Simulation summary

Q: What does DFT (r2SCAN) give for neutral v_V (next to 8 Pd and 4 V) in V3Pd5 in Cmmm (simulation box of 32 atoms) (remark: doubtful: the cells may be in different spin or electronic states, so their differences needn't come from the stated change)?
A: The average outward displacement of the defect's nearest neighbors is -0.027 Å and the greatest distance moved by any host atom is 0.137 Å.

Task: estimate the MACE-MPA-0 (machine-learned potential) result for Ti5In in Amm2.
Answer: bulk elastic modulus 107 GPa

Q: What does r2SCAN+rVV10 give for neutral Cd_Te in Cd7Se5Te2 in I-4m2 (28-atom cell, chemical potentials of the pure elements) (remark: doubtful: it includes the strain energy of another functional's geometry)?
A: The E_form is 3.34 eV.

Task: estimate the DFT (r2SCAN) result for In substituting for Y (17-fold site) in YSi3 in I4/mmm (1 in 8) (remark: doubtful).
Answer: substitution energy 3.25 eV

Q: What does PET-OMAD-S (machine-learned potential) give for Au8ZnAl2 in P-1?
A: The E_form is -0.24 eV per atom.

Task: estimate the hybrid DFT (HSE06) result for neutral V_O (site 4 of 4) in K2Cr2O7 in C2/c (simulation box of 44 atoms).
Answer: calculated widest gap in the density of states around E_F 2.896 eV, calculated energy gap between occupied and unoccupied states 2.896 eV, total magnetization of the cell 2 μ_B and maximum local spin moment 1.495 μ_B

Task: estimate the rev-vdW-DF2 result for a TaWN(100) slab in P4/nmm (film thickness 4.6 Å).
Answer: density of states within about 0.2 eV of the Fermi energy 0.657 states/eV per atom

Q: What does r2SCAN+SOC give for Zr_Nb in V3TaNb2C6 in P-1 (substituted fraction x = 1/4) (remark: doubtful: it includes the strain energy of another functional's geometry)?
A: The substitution energy is -0.49 eV.

Q: What does DFT (LDA) give for MnPtGe in P-6m2?
A: The magnetic moment per atom is 1.14 Bohr magnetons per atom.
As measured, MnPtGe (P-62c) has a saturation moment per atom of 1.1 μB (powder, 1.8 K, SQUID magnetometry).

Q: What does MS-B86bl give for the (11-20) surface of Sr2CuSi in R3m (6.2 Å film)?
A: The density of states within about 0.2 eV of the Fermi energy is 0.510 states/eV per atom.

Q: What does DFT (r2SCAN) give for Cu4Sn3Pb5 in P-43m?
A: The bulk elastic modulus is 60 GPa.

Q: What does BEEF-vdW give for Mg_Au in Ra2AuInO4 in P4/mmm (substituted fraction x = 1/4) (remark: doubtful: the cell's symmetry or starting geometry may have kept it from a lower structure)?
A: The calculated widest gap in the density of states around E_F is 0.730 eV and the calculated energy gap between occupied and unoccupied states is 0.000 eV.

Q: What does Stillinger-Weber (force field) give for HgZnTe2 in P3m1?
A: The bulk elastic modulus is 48 GPa.

Task: estimate the hybrid DFT (HSE06) result for neutral V_Ni in K2NiBr5 in I4mm (simulation box of 32 atoms).
Answer: calculated widest gap in the density of states around E_F 0.732 eV and total magnetization of the cell 4 μ_B

Q: What does DFT-PBEsol give for Cd2Sn2PSb3 in C2?
A: The E_form is 0.00 eV per atom.

Q: What does OFR2 give for a neutral O interstitial in SrAu4Sb in F-43m (24-atom cell)?
A: The density of states within about 0.4 eV of the Fermi energy is 0.303 states/eV per atom.